Calculated properties

MnMoO4 [Cmmm, #65], +1% biaxial strain in the (010) plane by PET-OMat-S (machine-learned potential) (remark: doubtful: it relaxed to a cell whose proportions differ from the given one's by over 8%) -> volume 11.0 Å³ per atom [measured: unstrained MnMoO4 (C2/m): volume = 14.23 Å³/atom (diffraction)]
HfTaPd2Si4 [Pm, #6], +1% biaxial strain in the (100) plane by PET-OMat-S (machine-learned potential) -> volume 16.0 Å³ per atom
ordered LiTa0.5Nb0.5O3 [R-3, #148], +0.5% uniaxial strain along [11-20] by HSE06@PBE -> calculated smallest direct gap 4.916 eV
Cu2ZnSnS4 [I-42m], +0.8% biaxial strain in the (100) plane by DFT-PBE -> lattice constant c 11.05 Å, density 4.438 g/cm³, mean distance to the nearest neighbour 2.347 Å, shortest distance from Cu to its first shell of neighbours 2.319 Å, longest distance from Cu to its first shell of neighbours 2.321 Å [measured: unstrained Cu2ZnSnS4 (I-42m): a = 5.434, c = 10.856 Å (single crystal, single-crystal diffraction); unstrained Cu2ZnSnS4 (kesterite, I-42m): density = 4.54 g/cm³ (powder, measured density, not X-ray, direct density measurement)]
Si3GeO8 [C2] by DFT-PBEsol -> volume 14.8 Å³ per atom
CsCl-type TiRu, at 3 GPa by PET-OMat-S (machine-learned potential) -> volume 14.4 Å³ per atom [measured: TiRu (Pm-3m) at ambient pressure: volume = 14.47 Å³/atom (diffraction)]
Ti3Co3Ge2Si [P-6, #174] by DFT-PBE -> density of states at the Fermi level 0.817 states/eV per atom
NiCu2Al [R-3m, #166], +2.25% uniaxial strain along [0001] by DFT-PBEsol -> density of states within about 0.2 eV of the Fermi level 0.613 states/eV per atom, mean Fermi velocity 4.447 10⁵ m/s, energy relative to the unstrained cell 4.158 meV/atom, uniaxial stress, positive in tension 5.030 GPa
PbSi2CGe2 [P3m1] by DFT-PBE -> elastic constant C33 162.0 GPa, elastic constant C44 42.82 GPa
Te [C2/m] by LAK -> calculated band gap 0.00 eV [measured: Te (trigonal): band gap = 0.33 eV (thermal gap)]
Ge4C [C2/m, #12] by PW91 (remark: doubtful: it includes the strain energy of another functional's geometry) -> energy of formation 0.39 eV per atom
FeNi [Pm-3m, #221] by PW91 -> net moment 1.73 μB per atom [measured: FeNi (alloy, Fm-3m): saturation moment per atom = 1.64 μB (magnetic induction)]
PbSbS2Br [C2/m, #12], +2% uniaxial strain along [100], other dimensions held by DFT-PBEsol -> mean distance to the nearest neighbour 2.720 Å, shortest distance from Pb to its first shell of neighbours 2.917 Å, longest distance from Pb to its first shell of neighbours 2.980 Å
ilmenite MgSnO3 by PBE0@PBE -> calculated band gap 5.32 eV [measured: MgSnO3 (phase not stated): optical gap = 3.38 eV (film, direct allowed, spray-deposited from 1:1 Mg:Sn solution, annealed at 500 C, Tauc plot)]
SbFeO3 [R3c, #161] by DFT-PBE (remark: doubtful) -> mean electron mass 4.08 electron masses
RbZn2BO3Br2 [R32] by DFT-PBE -> calculated smallest direct gap 3.825 eV [measured: optical gap = 5.79 eV (UV absorption edge)]